PBE predicts that Mn₄Co₄NiSn in #166 has a largest atomic moment of 3.08 μB, a magnetisation of 1.67 T, a size of the spin polarisation at Fermi level of 100 % and a lead of parallel spins over the best other order of 76.4 meV per magnetic atom.
PBE+U gives CoMnO3 in C2/m a largest atomic moment of 2.82 μB, a magnetisation of 0.00 T, a size of the spin polarisation at Fermi level of 100 % and a lead of parallel spins over the best other order of -46 meV per magnetic atom. Measurements on CoMnO3 (ilmenite, R-3) find a saturation magnetisation of 0.161 T (298 K).
r2SCAN+U gives FeF₃ in #148 a largest atomic moment of 4.09 μB, a magnetisation of 0.00 T and a lead of parallel spins over the best other order of -9.5 meV per magnetic atom. Measurements on FeF3 (R-3c) find a saturation magnetisation of 0.004 T (300 K). Measurements on FeF3 (pyrochlore, Fd-3m) find an ordered moment of 3.32 μB (for Fe, neutron diffraction).
r2SCAN predicts that V2P2O7 in C2/m has a largest atomic moment of 2.24 μB, a magnetisation of 0.00 T and a lead of parallel spins over the best other order of -36 meV per magnetic atom.
r2SCAN+rVV10 predicts that Ba5Gd2Te4Se4 in Cmmm has a largest atomic moment of 7.02 μB, a magnetisation of 0.00 T and a lead of parallel spins over the best other order of -5 meV per magnetic atom.
r2SCAN+U predicts that V3O3F2 in C2/c has a largest atomic moment of 1.82 μB, a magnetisation of 0.26 T and a lead of parallel spins over the best other order of -5.6 meV per magnetic atom.
r2SCAN gives UCuP₂ in #139 a largest atomic moment of 2.08 μB, a magnetisation of 0.39 T, a size of the spin polarisation at Fermi level of 74 % and a lead of parallel spins over the best other order of 11 meV per magnetic atom. Measurements on it find a saturation moment per atom of 0.245 μB (single crystal, magnetisation).
PBE predicts that KMnCrS₄ in #11 has a largest atomic moment of 2.78 μB, a magnetisation of 0.22 T and a lead of parallel spins over the best other order of -16 meV per magnetic atom.